crystal & space group & case & method & remark & result & experiment \\
\hline
A-type Y2O3 & P-3m1 & temperature: 300 & HSE06 & - & lattice thermal conductivity in its best direction at 300 K by the Boltzmann equation in HSE06 5.10 W/(m K); mean lattice thermal conductivity with one isotope of each element at 300 K by the Boltzmann equation in HSE06 5.08 W/(m K); share of the heat-carrying phonons' scattering that is by four-phonon collisions at 300 K by the Boltzmann equation in HSE06 14.9 %; free path beyond which half of the heat is carried at 300 K by the Boltzmann equation in HSE06 8.7 nm; lattice thermal conductivity along a at 300 K by the Boltzmann equation in HSE06 5.10 W/(m K); lattice thermal conductivity along b at 300 K by the Boltzmann equation in HSE06 5.10 W/(m K) & Y2O3 (Ia-3): thermal conductivity = 12.8 W/(m K) (295 K) \\
Nb$_{2}$Pd (103) surface & I4/mmm, No. 139 & - & r2SCAN & - & work function 4.17 eV & - \\
Cs$_{2}$SiSe$_{4}$ & C2/m, No. 12 & - & r2SCAN+rVV10 & - & shear modulus 8 GPa; Young's modulus 21 GPa & - \\
ordered Hg$_{0.25}$Cd$_{0.75}$Se & P$\bar{4}$3m, No. 215 & - & DD-r2SCANH with spin-orbit coupling & - & theoretical band gap 1.12 eV & - \\
KAuSe & Cmcm, No. 63 & - & r2SCAN+rVV10 & - & volume 28.5 Å³/atom & volume = 29.27 Å³/atom (diffraction) \\
CdAlSbTe & R3m & - & r2SCAN+rVV10 & - & lattice thermal conductivity along a at 300 K by the Boltzmann equation in r2SCAN 9.03 W/(m K); lattice thermal conductivity along b at 300 K by the Boltzmann equation in r2SCAN 9.03 W/(m K); lattice thermal conductivity along c at 300 K by the Boltzmann equation in r2SCAN 6.47 W/(m K); free path beyond which half of the heat is carried at 300 K by the Boltzmann equation in r2SCAN 53.0 nm; mean lattice thermal conductivity with one isotope of each element at 300 K by the Boltzmann equation in r2SCAN 8.33 W/(m K); share of the heat-carrying phonons' scattering that is by four-phonon collisions at 300 K by the Boltzmann equation in r2SCAN 21.6 % & - \\
ScFe$_{6}$Ge$_{6}$ (10$\bar{1}$1) surface & P6/mmm, No. 191 & - & r2SCAN & - & surface energy 1.46 J/m2 & - \\
HfGeSe & P4/nmm, No. 129 & - & r2SCAN & - & bulk modulus 117 GPa & - \\
V$_{2}$Si & Pnma, No. 62 & - & PBEsol & - & shear modulus 112 GPa; Young's modulus 284 GPa & - \\
Dy$_{6}$NpO$_{12}$ & R$\bar{3}$, No. 148 & - & HSE06 & 4f levels left out & theoretical least direct gap 3.82 eV; theoretical band gap with spin-orbit coupling 3.46 eV & - \\
Rh$_{2}$TaGa (211) surface & Fm$\bar{3}$m, No. 225 & - & PBEsol & - & surface energy 1.78 J/m2 & - \\
Ti$_{4}$TaC$_{4}$ & C2/m, No. 12 & - & r2SCAN & - & shear modulus 165 GPa; Young's modulus 398 GPa & - \\